With MACE-MPA-0 (machine-learned potential), we obtain for TiRuPtSn (Imm2) a V/N of 16.0 Å³/atom.

Measurements on TaPO5 (P21/c) find a volume of 14.08 Å³/atom (diffraction). Calculations on TaPO5 (P4/nmm) with vdW-DF3-opt2 yield a V/N of 12.0 Å³/atom.

Calculations on Ga5Al2N5AsP (No. 8) with PBEsol yield a V/N of 13.5 Å³/atom.

With PBEsol, we obtain for RhCo4Ga5 (No. 123) a V/N of 11.9 Å³/atom.

With r2SCAN, we obtain for aluminium orthovanadate (No. 63) a V/N of 10.8 Å³/atom.

Calculations on VTe3 (No. 11) with optPBE-vdW yield a V/N of 27.9 Å³/atom.

With PET-OMat-S (machine-learned potential), we obtain for Ni2CuAl4 (No. 139) a V/N of 13.6 Å³/atom.

Calculations on CaAuAlGe (No. 160) with PET-MAD-S 1.6 (machine-learned potential) yield a V/N of 21.7 Å³/atom.

With r2SCAN, we obtain for Sr4YTe5 (I4/m) a V/N of 35.5 Å³/atom.

With LDA, we obtain for Cs2KRbCa4Bi4 (No. 107) a V/N of 40.2 Å³/atom.

Calculations on Hf3Nb3Sn2 (No. 148) with r2SCAN yield a V/N of 20.1 Å³/atom.

With HISS, we obtain for MgCd8 (No. 139) a V/N of 21.8 Å³/atom.

Calculations on PtCo2CuRuAl5 (No. 8) with PBEsol yield a V/N of 13.8 Å³/atom.

Calculations on AgLiCdSiSeS3 (P1) with PBEsol yield a V/N of 21.7 Å³/atom.

As measured, SrPo (Fm-3m) has a volume of 39.23 Å³/atom (diffraction). Calculations on rock-salt strontium polonide with r2SCAN yield a V/N of 40.3 Å³/atom.

With WC, we obtain for Ba6MgPbO2 (Fm-3m) a V/N of 32.7 Å³/atom.

With r2SCAN, we obtain for HfZr2In (No. 123) a V/N of 22.0 Å³/atom.

With HSE06, we obtain for CaAgBi (Pnma) a V/N of 26.8 Å³/atom.

With PET-OMAD-S+D3(BJ) (machine-learned potential), we obtain for Cs2CaZn2Se2S2 (No. 12) a V/N of 25.4 Å³/atom.

With PBEsol, we obtain for MnGaGe (P4/nmm) a V/N of 14.4 Å³/atom.

Calculations on TaCo6Ga (No. 123) with PBEsol yield a V/N of 11.3 Å³/atom.

With PBEsol, we obtain for Al3InO6 (No. 8) a V/N of 10.6 Å³/atom.

With SevenNet-l3i5 (machine-learned potential), we obtain for Zr2Pd2Cu2GaAl (No. 115) (remark: doubtful: it relaxed to a cell whose proportions differ from the given one's by over 8%) a V/N of 16.1 Å³/atom.

With r2SCAN, we obtain for Sn3Ge3Si2C4 (No. 1) a V/N of 17.0 Å³/atom.

With LDA, we obtain for CdZn2HgSe4 (No. 82) a V/N of 24.8 Å³/atom.

Calculations on YNiF5 (No. 15) with r2SCAN+rVV10 (remark: not the ground state) yield a V/N of 14.1 Å³/atom.

Calculations on La2AlSi (No. 26) with PBEsol yield a V/N of 26.3 Å³/atom.

Calculations on Sr4Hf2Ti2O11 (No. 6) with SevenNet-0 (machine-learned potential) yield a V/N of 13.8 Å³/atom.

Calculations on Sr3CoC3N3 (P63/m) with SevenNet-l3i5 (machine-learned potential) yield a V/N of 18.0 Å³/atom.

Calculations on CaNbBi2O8 (Cmmm) with PBEsol yield a V/N of 13.8 Å³/atom.

Calculations on Sr2NbN3 (No. 15) with PBEsol yield a V/N of 17.3 Å³/atom.

With PBEsol, we obtain for TaW2Mo (F-43m) a V/N of 16.0 Å³/atom.